Computed values

Task: estimate the r²SCAN result for trigonal ordered Ga0.5Al0.5P (P3m1) (under uniaxial strain of +2% in the [1-100] direction).
Answer: V/N 21 Å³/atom

Q: What does GGA-PBE give for cubic perovskite BaMoO3 (Pm-3m) (at 10 GPa)?
A: The V/N is 13 Å³/atom.

Experiment gives SiO2 (C2221) a volume of 15.08 Å³/atom (diffraction).
Task: estimate the BKS (force field) result for orthorhombic tridymite (SiO2) (C2221).
Answer: V/N 15 Å³/atom

Experimentally, unstrained InF3 (R-3c) has a volume of 15.19 Å³/atom (diffraction).
Q: What does r²SCAN give for cubic InF3 (Pm-3m) (biaxial ε∥ = -3.6%, (001) plane)?
A: The V/N is 17 Å³/atom.

Q: What does GFN1-xTB (tight binding) give for trigonal Al2GaP2As (P3m1) (under uniaxial strain of +1% in the [11-20] direction)?
A: The V/N is 22 Å³/atom.

As measured, ZrN (Fm-3m) has a volume of 11.99 Å³/atom (diffraction).
Task: estimate the GGA-PBE result for rocksalt ZrN.
Answer: V/N 12 Å³/atom

In experiments on unstrained BaTiO3 (Amm2), the volume is 12.85 Å³/atom (diffraction).
Q: What does PET-MAD-S 1.6 (machine-learned potential) give for BaTiO3 (Amm2) (+1.2% biaxial strain in the (001) plane)?
A: The V/N is 13 Å³/atom.

As measured, SnO (Cmc21) has a volume of 19.88 Å³/atom (diffraction).
Task: estimate the rev-vdW-DF2 result for SnO (Cmc21).
Answer: V/N 18 Å³/atom